With DFT (LDA), we obtain for cubic MoCo2 [Fd-3m] a net moment of 0.00 μB per atom. With WC, we obtain for orthorhombic GeZnO2 [Pmc21] a lowest optical phonon at the zone centre (negative if imaginary) of 55.40 cm⁻¹. Calculations on Ti2S3Se [P3m1] with DFT-r2SCAN (remark: doubtful: it includes the strain energy of another functional's geometry) yield an energy of formation of -1.43 eV per atom. Calculations on hexagonal ordered In0.5Ga0.5S [P-6m2] ((0001) plane strained biaxially by +1.5%) with PBE+D3(BJ) (remark: doubtful) yield a mean electronic relative permittivity of 6.912 and a long-wavelength refractive index (mean over directions) of 2.629. Calculations on tetragonal ScLuAl2O6 [I-42m] with DFT-r2SCAN yield an energy of formation of -3.51 eV per atom. Calculations on monoclinic ordered Sc0.5In0.5N [Cm] with GW (G0W0 from PBEsol) yield a calculated band gap of 2.20 eV. Calculations on rhombohedral LuYAl2O6 [R32] ((0001) plane strained biaxially by +2%) with DFT-PBE yield a lattice constant a of 5.385 Å, a lattice constant c of 12.56 Å, a density of 6.533 g/cm³, a mean distance to the nearest neighbour of 1.989 Å, a shortest distance from Lu to its first shell of neighbours of 2.209 Å and a longest distance from Lu to its first shell of neighbours of 2.209 Å. Calculations on In3Al2P5 [R3m] with PET-MAD-S 1.6 (machine-learned potential) yield an elastic constant C44 of 31.88 GPa, a Poisson's ratio (Hill average) of 0.282, a Vickers hardness (empirical estimate) of 5.373 GPa, a longitudinal speed of sound in a polycrystal of 5.485 km/s, a transverse speed of sound in a polycrystal of 3.021 km/s and an elastic Debye temperature of 349.6 K. With PBE+D3(BJ), we obtain for GeSiO4 [C2] (at 12 GPa) a mean electron mass of 0.51 electron masses. With r2SCAN+rVV10, we obtain for trigonal Ga2SbB3As6 [P3m1] a density of states within about 0.4 eV of the Fermi level of 0.377 states/eV per atom. Calculations on β-quartz GeO2 with DFT-PBEsol yield a lowest optical phonon at the zone centre (negative if imaginary) of -109.7 cm⁻¹. Calculations on orthorhombic TaMo [Cmmm] (sheared by +2.4% between the [100] and [010] axes) with LAK yield a density of states within about 0.2 eV of the Fermi level of 0.749 states/eV per atom, a mean Fermi velocity of 6.215 10⁵ m/s, an energy relative to the unstrained cell of 0.876 meV/atom and a shear stress of 0.743 GPa. Calculations on orthorhombic Mg2Zn2SeTe3 [Pmm2] (sheared by +1.8% between the [001] and [010] axes) with GLLB-SC yield a calculated smallest direct gap of 2.297 eV. Calculations on NaCl-type AgF with PET-OMat-S (machine-learned potential) yield a volume of 15.8 Å³ per atom. In the lab, it shows a volume of 14.89 Å³/atom (diffraction). Calculations on trigonal HgZn2SeTe2 [P3m1] ((0001) plane strained biaxially by -2.4%) with Stillinger-Weber (force field) (remark: without LO-TO splitting) yield a top optical phonon of 314 cm⁻¹. Calculations on tetragonal ordered Sn0.5Ge1.5Pb [I-4m2] ((001) plane strained biaxially by +1.5%) with DFT-PBE yield a volume of 32.7 Å³ per atom. With MACE-MPA-0+D3(BJ) (machine-learned potential), we obtain for Cu2ZnO4 [I41/amd] (-0.5% biaxial strain in the (100) plane) a volume of 11.2 Å³ per atom. With DFT-r2SCAN, we obtain for monoclinic SnGeSi2O8 [Pm] (under uniaxial strain of +2.4% in the [001] direction) a lattice constant a of 4.306 Å, a lattice constant b of 2.850 Å, a lattice constant c of 9.075 Å, a density of 5.599 g/cm³, a mean distance to the nearest neighbour of 1.838 Å and a shortest distance from Sn to its first shell of neighbours of 1.989 Å. With GLLB-SC, we obtain for cubic SrTiO3 [Pm-3m] ((111) plane strained biaxially by -3%) a calculated band gap of 3.91 eV. As measured, unstrained SrTiO3 (Pm-3m) has a band gap of 3.2 eV (bulk). Calculations on cubic GeCoSi [F-43m] with SevenNet-0 (machine-learned potential) yield a shear modulus (Hill average) of 17.58 GPa, a Young's modulus (Hill average) of 50.59 GPa, an elastic constant C11 of 160.7 GPa, an elastic constant C12 of 127.1 GPa, an elastic constant C44 of 18.14 GPa and a Poisson's ratio (Hill average) of 0.439. Calculations on monoclinic YLuSi2O7 [C2/m] with DFT-PBEsol yield a volume of 12.8 Å³ per atom. With PET-MAD-S 1.6 (machine-learned potential), we obtain for B2 AuCd [Pm-3m] ((001) plane strained biaxially by +1.6%) an energy relative to the unstrained cell of 0.080 meV/atom and a mean in-plane stress, positive in tension of 0.117 GPa. Calculations on cubic Ru2FeTa [Fm-3m] with DFT-PBEsol yield an elastic Debye temperature of 403.2 K. With DFT-PBE, we obtain for LiFeO2 [P63mc] (+1.5% biaxial strain in the (0001) plane) (remark: not the ground state) a calculated band gap of 0.00 eV.